Calculated properties

Within GGA-PBE, Al₄Sb₃As [P4̄3m, cubic] is found to have a computed VBM–CBM gap of 0.72 eV. the (112̄0) MgRuN₂ surface [R3m, rhombohedral] (8.2 Å thick film) was studied in GGA-PBE (remark: doubtful: the gap is so narrow that the bands may be crossed or inverted), where its computed VBM–CBM gap equals 0.11 eV. Within GGA-PBEsol, Sr₂SeS [P4/mmm, tetragonal] is found to have a computed VBM–CBM gap of 2.23 eV. the (112̄0) MgZn₂S₃ surface [R3m, rhombohedral] (7.7 Å thick film) was studied in HSEsol, where its computed VBM–CBM gap equals 3.98 eV. Within HSEsol, MoSeTe [P6₃mc, hexagonal] is found to have a computed VBM–CBM gap of 0.95 eV. Measurements on bulk MoO3 (orthorhombic, Pnma) find a band gap of 3.03 eV (powder, UV-vis diffuse reflectance). A two-dimensional crystal of orthorhombic molybdic anhydride (layer count 2) was studied in rev-vdW-DF2, where its computed VBM–CBM gap equals 1.68 eV. Within HSEsol, the (112̄0) CdZnTe₂ surface [P3m1, trigonal] (4.5 Å thick film) is found to have a computed VBM–CBM gap of 3.17 eV. HfSnSe2Te2 [Pm] was studied in PBE+D3(BJ), where its computed VBM–CBM gap equals 0.00 eV. Within GGA-PBE, Sc5InN6 [C2/m] is found to have a computed VBM–CBM gap of 0.54 eV. Measurements on bulk GaAs (zincblende, F-43m) find a band gap of 1.43 eV. the (110) zinc-blende gallium monoarsenide surface [F4̄3m, cubic] (4.0 Å thick film) was studied in HSE, where its computed VBM–CBM gap equals 2.26 eV. Within r²SCAN, the (110) MoReS₂Te₂ surface [Imm2, orthorhombic] (10.2 Å thick film) is found to have a computed VBM–CBM gap of 0.23 eV. Within HSE, the (010) In₂GaAs₂Sb surface [Imm2, orthorhombic] (13.1 Å thick film) is found to have a computed VBM–CBM gap of 1.07 eV. Measurements on bulk LiTaO3 (R3c) find a band gap of 4.7 eV. Within r²SCAN, the (112̄0) ferroelectric lithium metatantalate surface (10.4 Å thick film) is found to have a computed VBM–CBM gap of 3.87 eV. As measured, HfSiO4 (amorphous) has a band gap of 6.0 eV. hafnium(IV) silicate [I4₁/amd, tetragonal] was studied in SCAN, where its computed VBM–CBM gap equals 5.73 eV. A two-dimensional crystal of MgZnCl₄ [C2/m, monoclinic] (layer count 2) was studied in HSE06@PBE, where its computed VBM–CBM gap equals 5.97 eV. In the lab, PtS2 (1T layered, P-3m1) shows a band gap of 1.03 eV (few layers, film, 3.8 nm, 77 K, STS). Within LAK, a two-dimensional crystal of platinum disulphide [P3̄m1, trigonal] (thickness 1 layer) is found to have a computed VBM–CBM gap of 2.21 eV.